Calculated properties

Pca2_1 HfO2:V with 12.5% V and 3.12% charge-compensating vacancies, both on the cation sublattice, fully relaxed, single Hf27V4O64 SQS / r2SCAN (remark: not checked against measurements) / unit-cell edge length a: 5.305 Å / b lattice parameter: 4.984 Å / c lattice parameter: 5.063 Å
polar orthorhombic (Pca21) HfO2, (111) film, equibiaxial strain -2% (tensile positive) / r2SCAN+rVV10 (remark: not checked against measurements) / unit-cell edge length a: 5.183 Å / b lattice parameter: 4.982 Å / c lattice parameter: 5.011 Å
(Ca, Ge)-codoped w-AlN with Ca on 16.7% and Ge on 16.7% of cation sites, fully relaxed, single Al32Ca8Ge8N48 SQS / r2SCAN (remark: not checked against measurements) / unit-cell edge length a: 3.219 Å / c lattice parameter: 5.147 Å
rock salt Al0.75Sc0.25N with Ga on 25% of the cation sites, stress-free, one quasi-random Al24Sc12Ga12N48 cell / r2SCAN / unit-cell edge length a: 4.217 Å
zinc blende Ga0.75Sc0.25N with O on 12.5% of the anion sites and compensating vacancies on 4.17% of the cation sites, stress-free, one quasi-random Ga34Sc12N42O6 cell / PBEsol (remark: not checked against measurements) / unit-cell edge length a: 4.583 Å
rutile TiO2 with 2 Ce for Ti in 8 formula units, one quasi-random cell, stress-free, space group P1, the ideal rutile cell's axes a ≤ b / LDA (remark: not checked against measurements; the rutile cell is partly reconstructed) / unit-cell edge length a: 4.577 Å / b-axis lattice constant: 4.718 Å / unit cell parameter c: 3.080 Å / V per formula unit: 33.25 Å^3 / maximum absolute deviation of the lattice angles α, β, γ from 90°: 1.2 deg
Ba-doped SrHfO3 perovskite (6 Ba replacing Sr per 8 f.u.), one quasirandom cell at its zero-stress lattice parameters, P2/m space group, pseudocubic axes ordered a ≤ b ≤ c / r2SCAN+rVV10 (remark: not checked against measurements; its symmetry isn't settled) / unit-cell edge length a: 4.141 Å / b-axis lattice constant: 4.141 Å / unit cell parameter c: 4.159 Å / V per formula unit: 71.30 Å^3 / mean interoctahedral B–X–B bond angle: 172.7 deg
rock salt AlN with Mg on 33.3% of the cation sites and V on 16.7% of the cation sites, stress-free, one quasi-random Al24Mg16V8N48 cell / PBEsol (remark: not checked against measurements) / unit-cell edge length a: 4.155 Å
wz-GaN with a cation-site Sc concentration of 4.17%, fully relaxed, single Ga46Sc2N48 SQS / LDA / unit-cell edge length a: 3.166 Å / c lattice parameter: 5.148 Å
wurtzite AlN with Zn on 8.33% of the cation sites and Hf on 8.33% of the cation sites, stress-free, one quasi-random Al40Zn4Hf4N48 cell / r2SCAN (remark: not checked against measurements) / unit-cell edge length a: 3.166 Å / c lattice parameter: 5.016 Å
polar orthorhombic (Pca21) Hf0.25Zr0.75O2 with Sr on 3.12% of the cation sites and compensating vacancies on 1.56% of the O sites, stress-free, one quasi-random Zr24Hf7SrO63 cell / HSE06 (remark: not checked against measurements) / unit-cell edge length a: 5.274 Å / b lattice parameter: 5.058 Å / c lattice parameter: 5.102 Å
polar orthorhombic (Pca21) Hf0.5Zr0.5O2 with Y on 12.5% of the cation sites and compensating vacancies on 3.12% of the O sites, (111) film at 0% biaxial strain, one quasi-random Hf14Zr14Y4O62 cell / PBEsol (remark: not checked against measurements) / unit-cell edge length a: 5.238 Å / b lattice parameter: 5.080 Å / c lattice parameter: 5.126 Å
perovskite SrTiO3 with 1 Sc for Ti and 1 Nb for Ti in 4 formula units, lowest arrangement found, stress-free, space group P1, pseudocubic axes a ≤ b ≤ c / r2SCAN+rVV10 (remark: not checked against measurements) / unit-cell edge length a: 3.945 Å / b-axis lattice constant: 3.945 Å / unit cell parameter c: 3.988 Å / V per formula unit: 62.06 Å^3 / mean interoctahedral B–X–B bond angle: 168.1 deg / maximum absolute deviation of the lattice angles α, β, γ from 90°: 0.1 deg
cubic Nb3Ni2Si in #227 / r2SCAN / lattice parameter along the a axis: 11.152 Å
Ca3AuN in Pm-3m / r2SCAN / lattice parameter along the a axis: 4.805 Å; vs experimental value: a = 4.822 Å (diffraction)
(Ca, Ti)-codoped w-AlN with Ca on 12.5% and Ti on 12.5% of cation sites, fully relaxed, single Al36Ca6Ti6N48 SQS / r2SCAN (remark: not checked against measurements) / unit-cell edge length a: 3.224 Å / c lattice parameter: 5.059 Å
wurtzite ZnO with Li on 4.17% of the cation sites and In on 4.17% of the cation sites, stress-free, one quasi-random Zn44Li2In2O48 cell / HSE06 (remark: not checked against measurements) / unit-cell edge length a: 3.260 Å / c lattice parameter: 5.223 Å
Hf-doped wurtzite Al0.67Sc0.33N with Hf on 6.25% of cation sites and charge-compensating vacancies on 2.08% of cation sites, fully relaxed, single Al28Sc16Hf3N48 SQS / r2SCAN+rVV10 (remark: not checked against measurements) / unit-cell edge length a: 3.310 Å / c lattice parameter: 4.947 Å
rutile (100) TiO2/HfO2 SL, 2 then 2 cation planes per repeat, zero-stress cell, Pc (No. 7), axes as in ideal rutile / LDA (remark: not checked against measurements) / unit-cell edge length a: 4.667 Å / b-axis lattice constant: 4.661 Å / unit cell parameter c: 3.095 Å / V per formula unit: 33.67 Å^3 / maximum absolute deviation of the lattice angles α, β, γ from 90°: 0.1 deg
RP Ba4Hf3O10, fully relaxed, space group I4/mmm, axes of the ideal Ruddlesden-Popper cell with a ≤ b / r2SCAN+rVV10 / unit-cell edge length a: 4.162 Å / b-axis lattice constant: 4.162 Å / unit cell parameter c: 30.063 Å / V per formula unit: 260.41 Å^3
hexagonal BRh in #194 / r2SCAN / lattice parameter along the a axis: 3.361 Å / unit-cell parameter c: 4.127 Å; vs experimental value: a = 3.309, c = 4.224 Å (hexagonal)
anatase TiO2 co-doped with 1 Y and 1 Ta on Ti sites per 16 formula units, space group P1, fully optimized lattice, most stable atomic arrangement found, axes referred to ideal anatase with a ≤ b / PBEsol (remark: not checked against measurements) / unit-cell edge length a: 3.802 Å / b-axis lattice constant: 3.803 Å / unit cell parameter c: 9.736 Å / V per formula unit: 35.19 Å^3 / maximum absolute deviation of the lattice angles α, β, γ from 90°: 0.4 deg
wurtzite AlN with Er on 25% of the cation sites, stress-free, one quasi-random Al36Er12N48 cell / PBEsol (remark: not checked against measurements) / unit-cell edge length a: 3.281 Å / c lattice parameter: 5.103 Å
wz-GaN with a cation-site La concentration of 33.3%, (0001) epitaxial film, 0% biaxial strain, alloy modeled by one Ga32La16N48 SQS / LDA (remark: not checked against measurements) / unit-cell edge length a: 3.394 Å / c lattice parameter: 5.466 Å
(Zn, Ti)-codoped w-AlN with Zn on 16.7% and Ti on 16.7% of cation sites, (0001) epitaxial film, -2% biaxial strain, alloy modeled by one Al32Zn8Ti8N48 SQS / PBEsol (remark: not checked against measurements) / unit-cell edge length a: 3.105 Å / c lattice parameter: 5.113 Å
Ba-doped SrTiO3 perovskite (1 Ba replacing Sr per 4 f.u.), stress-free, space group Pmm2, pseudocubic axes a ≤ b ≤ c / LDA (remark: not checked against measurements; a lower form of the perovskite cell exists; its symmetry isn't settled) / unit-cell edge length a: 3.875 Å / b-axis lattice constant: 3.881 Å / unit cell parameter c: 3.881 Å / V per formula unit: 58.38 Å^3 / mean interoctahedral B–X–B bond angle: 176.7 deg
rutile TiO2, (111) film at +3% biaxial strain, space group Cc, the ideal rutile cell's axes a ≤ b / PBEsol (remark: not checked against measurements) / unit-cell edge length a: 4.692 Å / b-axis lattice constant: 4.692 Å / unit cell parameter c: 2.940 Å / V per formula unit: 32.33 Å^3 / maximum absolute deviation of the lattice angles α, β, γ from 90°: 1.8 deg
cubic AlRu in #221, constant negative pressure, P = −2 GPa / RPBE / lattice parameter along the a axis: 3.031 Å; vs experimental value: AlRu (Pm-3m) at ambient pressure: a = 2.992 Å (diffraction)
CrB-type ScSi in Cmcm / PBEsol / lattice parameter along the a axis: 3.9473 Å / b lattice parameter: 9.8217 Å / unit-cell parameter c: 3.6393 Å; vs experimental value: a = 3.988, b = 9.882, c = 3.659 Å (powder, experimental cell quoted from ICSD 42946, on the paper's own axes)
Sn-substituted Pca2₁ Hf0.5Zr0.5O2, 6.25% of cation sites, fully relaxed, single Hf15Zr15Sn2O64 SQS / PBEsol (remark: not checked against measurements) / unit-cell edge length a: 5.248 Å / b lattice parameter: 5.033 Å / c lattice parameter: 5.059 Å
layered hexagonal (held flat) AlN with Mg on 25% of the cation sites and Ti on 25% of the cation sites, stress-free, one quasi-random Al24Mg12Ti12N48 cell / PBEsol (remark: not checked against measurements) / unit-cell edge length a: 3.413 Å / c lattice parameter: 4.201 Å
HfO2:Sc (Pca2₁, 6.25% cation-site substitution, 1.56% of O sites vacant for charge balance), (001) epitaxial film, -1% biaxial strain, alloy modeled by one Hf30Sc2O63 SQS / r2SCAN (remark: not checked against measurements) / unit-cell edge length a: 5.188 Å / b lattice parameter: 4.980 Å / c lattice parameter: 5.102 Å